DFT results

Formula	Space group	Case	Functional	Volume per atom [A^3/atom]	expt.
Ag1 Au1 Co5 In5	Cm	-	DFT (PBEsol)	17.3	-
C₁₆H₄₈Ge₄Al₂P₂	P1̄	-	r2SCAN+D3(BJ)	9.9	-
Pb5HgSe6	C2/m	-	DFT (PBEsol)	27.5	-
Br6 K1 La1 Li2	R3	-	DFT (PBEsol)	29.2	-
Co8 Mn4 Pb3 Sn1	Pm3̄m	+1.6% [001] uniaxial strain	MACE-MPA-0 (machine-learned potential)	14.3	-
ordered TiIrSi₀.₅Ge₀.₅	P2₁/m	under 8 GPa pressure	GAM	14.1	-
As2 Ba1 Mn1 O8	C2/m	-	DFT (r2SCAN)	14.0	-
Cl5 Nb1 S1 Tl2	I4mm	-	DFT (PBEsol)	25.8	-
ordered Mg₀.₅Cd₀.₅S₀.₅Te₀.₂₅Se₀.₂₅	P4/mmm	-	DFT (r2SCAN)	22.1	-
Pd2Se3	R-3	-	DFT (PBEsol)	19.8	-
Au2 Sb1 Sn1	P4/mmm	-	optB88-vdW	24.4	-
4H-SiC	P6₃mc	-	GFN1-xTB (tight binding)	11.3	SiC (24-layer polytype, R3m): volume = 10.37 Å³/atom (diffraction)
Ba3 Bi2 Se7	I4/mmm	-	DFT (r2SCAN)	33.4	-
Ba1 P2 Ta1	R3̄m	-	SCAN+rVV10	22.1	-
Pd1 Si1 Ti1	P4/nmm	-	SevenNet-0 (machine-learned potential)	15.4	-
CH₇N₇O₄	Pc	+3.6% biaxial strain parallel to (001)	r2SCAN+D4	9.3	unstrained CH7N7O4 (Pc): volume = 9.59 Å³/atom (293 K, diffraction)